[DFT-PBE] rutile-type silicon(IV) oxide: G_H = 201.6 GPa, polycrystalline Young's modulus (Hill) = 484.3 GPa [expt.: shear modulus 217 GPa (stishovite), Young's modulus 531 GPa (ultrasonic sound velocities)]
[PET-OMAD-S (machine-learned potential)] Hf3CN2 (P-3m1): G_H = 165.0 GPa, polycrystalline Young's modulus (Hill) = 406.2 GPa, C11 = 462.5 GPa, C12 = 134.0 GPa, C13 = 161.8 GPa, C33 = 425.9 GPa
[DFT-PBEsol] cassiterite (tin(IV) oxide): G_H = 89.47 GPa, polycrystalline Young's modulus (Hill) = 232.6 GPa, C11 = 233.1 GPa, C12 = 164.2 GPa, C13 = 144.7 GPa [expt.: shear modulus 98 GPa (polycrystal, 293 K), Young's modulus 230 GPa (typical, dense ceramic), C11 261.7 GPa (single crystal), C12 177.2 GPa (cassiterite (rutile structure), 298 K), C13 155.5 GPa (single crystal)]
[GFN1-xTB (tight binding)] RuCo2NiSi8 (P4/mmm) (remark: doubtful: it relaxed to a cell whose proportions differ from the given one's by over 8%): G_H = 29.97 GPa, polycrystalline Young's modulus (Hill) = 83.59 GPa, C11 = 189.7 GPa, C12 = 112.9 GPa, C13 = 127.6 GPa, C33 = 126.8 GPa
[DFT-PBE] ordered Ga0.75Al0.25P0.5Sb0.5 (Amm2): G_H = 36.79 GPa, polycrystalline Young's modulus (Hill) = 91.36 GPa, ν_H = 0.241, estimated Vickers hardness (empirical correlation) = 5.556 GPa, longitudinal wave velocity of the polycrystalline aggregate = 4.915 km/s, speed of sound (shear waves, polycrystal) = 2.869 km/s
[PET-MAD-S 1.6 (machine-learned potential)] copper monoxide (CuO) (P63mc): G_H = 13.77 GPa, polycrystalline Young's modulus (Hill) = 40.15 GPa, C11 = 162.0 GPa, C12 = 141.3 GPa, C13 = 154.1 GPa, C33 = 259.4 GPa [expt.: CuO (C2/c): shear modulus 47 GPa (polycrystal, measured elastic data extrapolated to full density), Young's modulus 125 GPa (polycrystal, measured elastic data extrapolated to full density)]
[PET-OMat-S+D3(BJ) (machine-learned potential)] ordered Ga0.5Al0.5P (R3m): G_H = 49.15 GPa, polycrystalline Young's modulus (Hill) = 123.6 GPa, C11 = 160.1 GPa, C12 = 52.33 GPa, C13 = 42.26 GPa, C33 = 169.6 GPa
[MACE-MPA-0 (machine-learned potential)] CeTiO2S (P4/mmm): G_H = 47.95 GPa, polycrystalline Young's modulus (Hill) = 130.4 GPa, C11 = 274.7 GPa, C12 = 149.6 GPa, C13 = 77.62 GPa, C33 = 251.1 GPa
[PBE+D3(BJ)] ordered Hf0.5Ti0.5S2 (P-3m1): G_H = 31.10 GPa, polycrystalline Young's modulus (Hill) = 74.42 GPa, C11 = 145.2 GPa, C12 = 27.31 GPa, C13 = 7.96 GPa, C33 = 48.03 GPa
[PET-MAD-S 1.6 (machine-learned potential)] ordered Nb0.4Ta0.6 (I4/mmm): G_H = 25.19 GPa, polycrystalline Young's modulus (Hill) = 70.72 GPa, C11 = 151.6 GPa, C12 = 107.9 GPa, C13 = 108.4 GPa, C33 = 148.1 GPa
[DFT (r2SCAN)] magnesium monosulfide (MgS) (Fm-3m), keeping the MgSe lattice: G_H = 33.48 GPa, polycrystalline Young's modulus (Hill) = 78.91 GPa, C11 = 64.42 GPa, C12 = 29.15 GPa, C44 = 51.35 GPa
[SevenNet-l3i5 (machine-learned potential)] ordered AlIn0.5Ga0.5O3 (R3): G_H = 91.91 GPa, polycrystalline Young's modulus (Hill) = 238.5 GPa, C11 = 355.8 GPa, C12 = 161.9 GPa, C13 = 106.7 GPa, C33 = 315.1 GPa